Computed values

Calculations on rhombohedral HfZnN2 (space group R-3m) with GAM yield a computed smallest direct gap of 2.711 eV.
Calculations on chalcopyrite ZnSiN2 ((001) in-plane biaxial strain of +1%, no out-of-plane cell relaxation) with DD-r2SCANH yield a computed smallest direct gap of 5.347 eV.
Calculations on rhombohedral ordered Ga0.4Al0.6P (space group R3m) (at 4 GPa) with DSH yield a computed smallest direct gap of 3.292 eV.
Calculations on Tl3NbO4 (space group Imm2) (at 2 GPa) with optB88-vdW yield a computed smallest direct gap of 2.748 eV.
With DD-r2SCANH, we obtain for monoclinic ZnCdMg2Se4 (space group Cm) ((001) in-plane biaxial strain of -1.6%) a computed smallest direct gap of 3.240 eV.
With LDA, we obtain for rhombohedral PbLa2SrO6 (space group R-3) a computed smallest direct gap of 2.919 eV.
With DD-r2SCANH, we obtain for LiCa2PSe (space group P4/mmm) a computed smallest direct gap of 2.597 eV.
Calculations on CdZn2S3 (space group I-4m2) (+3% biaxial strain in the (001) plane) with evGW0@r2SCAN yield a computed smallest direct gap of 2.944 eV.
With DD-RSH-CAM, we obtain for cubic perovskite CsMgCl3 (space group Pm-3m) (at 4 GPa) a computed smallest direct gap of 7.829 eV. As measured, CsMgCl3 (P63/mmc) at ambient pressure has a band gap of 8.5 eV.
With HSE06+D3(BJ), we obtain for rhombohedral SnSe2 (space group R-3m) (remark: doubtful) a computed smallest direct gap of 1.037 eV. In experiments on SnSe2 (phase not stated), the smallest direct gap is 1.97 eV (single crystal, 77 K, allowed direct transitions, n-type, optical absorption).
Calculations on trigonal SnInS3 (space group P-31m) (in the unit cell of InGeS3) with HSE06+D3(BJ) yield a computed smallest direct gap of 1.996 eV.
With HSE06, we obtain for tetragonal CuAg2SbSe4 (space group I-4) (in the unit cell of Ag2CuPSe4) a computed smallest direct gap of 0.525 eV.
With optB86b-vdW, we obtain for Cd3SnSeTe3 (space group R3m) a computed smallest direct gap of 0.766 eV.
Calculations on wurtzite BP (space group P63mc) (-3.6% uniaxial strain along [0001], other dimensions held) with QSGW yield a computed smallest direct gap of 3.758 eV. As measured, BP (F-43m) has a smallest direct gap of 4.25 eV (film, photo- and electroreflectance).
Calculations on trigonal Cd3HgSe3Te (space group P3m1) with HSE06 yield a computed smallest direct gap of 0.472 eV.
Calculations on Hf3PbO8 (space group Immm) (-3% biaxial strain in the (001) plane, other dimensions held) with TASK yield a computed smallest direct gap of 3.049 eV.
With HSEsol, we obtain for orthorhombic AlGaB2As4 (space group Amm2) a computed smallest direct gap of 1.340 eV.
With HSE06, we obtain for rhombohedral LiKSe6At2 (space group R3) a computed smallest direct gap of 1.716 eV.
Calculations on rhombohedral SrI2 (space group R-3m) with evGW0@r2SCAN yield a computed smallest direct gap of 6.119 eV.
With DD-RSH-CAM, we obtain for TeAsCl (space group P63mc) a computed smallest direct gap of 1.832 eV.
Calculations on monoclinic CdZnBe2S4 (space group Pm) with sX-LDA yield a computed smallest direct gap of 3.109 eV.
Calculations on tetragonal Cu2SrO2 (space group I4_1/amd) (+1% [001] uniaxial strain) with B1WC yield a computed smallest direct gap of 3.065 eV. When unstrained Cu2SrO2 (I41/amd) is measured, the band gap is 3.3 eV (298 K).
Calculations on cubic ZnRbCsSe (space group F-43m) with HSE06 yield a computed smallest direct gap of 2.635 eV.
With DD-PBE0, we obtain for hexagonal BN (space group P-6m2) (+1.5% [0001] uniaxial strain) a computed smallest direct gap of 6.728 eV. When BN (hexagonal (h-BN), P63/mmc) is measured, the smallest direct gap is 6.4 eV (film, 300 K, photocurrent spectroscopy).
With DD-r2SCANH+SOC, we obtain for monoclinic TaAlSr2O6 (space group C2/m) a computed smallest direct gap of 6.253 eV.
Calculations on orthorhombic Zn2CdMgTe4 (space group Amm2) with evGW@r2SCAN yield a computed smallest direct gap of 2.592 eV.
With HISS, we obtain for monoclinic ordered GeS0.5Te1.5 (space group Cm) ((001) in-plane biaxial strain of +1.6%, no out-of-plane cell relaxation) (remark: doubtful: a control may not isolate what it is meant to, or may not be quite as described) a computed smallest direct gap of 1.196 eV.
Calculations on LiLa2NbO6 (space group R3) with GW (G0W0@r2SCAN) yield a computed smallest direct gap of 5.639 eV.
Calculations on trigonal Al2GaN3 (space group P-3m1) (at 6 GPa) with DSH yield a computed smallest direct gap of 6.409 eV. Experiment gives Al2GaN3 (alloy, P63mc) a band gap of 4.87 eV (film, optical transmittance and reflectance).
With PBEsol, we obtain for monoclinic PdKCsO2 (space group C2/m) a computed smallest direct gap of 1.363 eV.
With HSE06, we obtain for GaAlN2 (space group Pmmn) (-2% biaxial strain in the (100) plane) a computed smallest direct gap of 3.815 eV.
Calculations on monoclinic BiSbSe2Te (space group P2_1/m) with BEEF-vdW yield a computed smallest direct gap of 0.822 eV. Experiment gives BiSbSe2Te (alloy, R-3m) a band gap of 0.16 eV (300 K, onset of infrared transmittance).